First-principles data

- BaO₆SnSrZr (space group F4̄3m), uniaxial strain ∥ [001]: +3%: HSE06@PBE calculated E_g 5.94 eV
- GeO₄Zr (space group P4̄m2), same cell size and shape as HfZrO₄: r²SCAN calculated E_g 0.64 eV
- SSeW (space group P3m1), uniaxial strain ∥ [112̄0]: -1.5%: PBE calculated E_g 0.83 eV; vs experiment: SSeW (P3m1): optical gap 1.9 eV (film, 1 layer, 0 K, photoluminescence)
- beta-CSi: PBE0@PBE calculated E_g 2.88 eV; vs experiment: band gap 2.36 eV (3C, approximate)
- NbO₅Ta (space group Pmn2₁), +2.4% (001) biaxial strain: HSE06@PBE calculated E_g 4.23 eV
- GaAlAsBi (space group I212121): PBE0 calculated E_g 1.16 eV
- Cs₂NbS₆Ta (space group Fm3̄m): revPBE calculated E_g 0.00 eV
- O₂Sn (space group P6₂22): HSE06@PBE calculated E_g 3.83 eV; vs experiment: O2Sn (phase not stated): band gap 3.5 eV (approximate value, undoped n-type)
- HSeY (space group P6̄m2), uniaxial strain ∥ [112̄0]: +1.2%: GW (G0W0@PBE) calculated E_g 2.32 eV
- MoW₄ (space group Fmmm): LDA (VWN) calculated E_g 0.00 eV
- paraelectric LiO₃Ta: PBE0@PBE calculated E_g 5.75 eV; vs experiment: LiO3Ta (R3c): band gap 4.7 eV
- S₄SnZr, sheet: LDA calculated E_g 0.15 eV
- O₄SSn, sheet: HSE06@PBE calculated E_g 5.50 eV
- Co₂CuFe (space group P4/mmm): r²SCAN calculated E_g 0.00 eV
- AlFe (space group Pm3̄m), at 5 gigapascals: r²SCAN calculated E_g 0.00 eV; vs experiment: AlFe (Pm-3m) at ambient pressure: band gap 0 eV (metallic, no gap)
- CO₂ (space group C2/c): PBEsol calculated E_g 6.90 eV
- CdO₂Sn (space group Cmc2₁), at 1 gigapascals: GLLB-SC calculated E_g 0.94 eV
- ClLi (space group P6₃mc): r²SCAN calculated E_g 6.76 eV; vs experiment: ClLi (Fm-3m): band gap 9.4 eV
- H₂LiNaS₂ (space group Pccm): PBE calculated E_g 3.37 eV
- orthorhombic Ni₃Ta, -3.6% [010] uniaxial strain, lateral dimensions fixed: PBE calculated E_g 0.00 eV
- BrNi₂P (space group P6̄m2): r²SCAN calculated E_g 0.00 eV
- δ2-MoN: PBE calculated E_g 0.00 eV; vs experiment: MoN (P63mc): band gap 0 eV (a metal, no gap)
- GaIn₃N₄ (space group C2/m), +1.6% (001) biaxial strain: HSE06@PBE calculated E_g 0.96 eV
- AlN₂Y (space group P3m1): GW (G0W0@PBE) calculated E_g 2.83 eV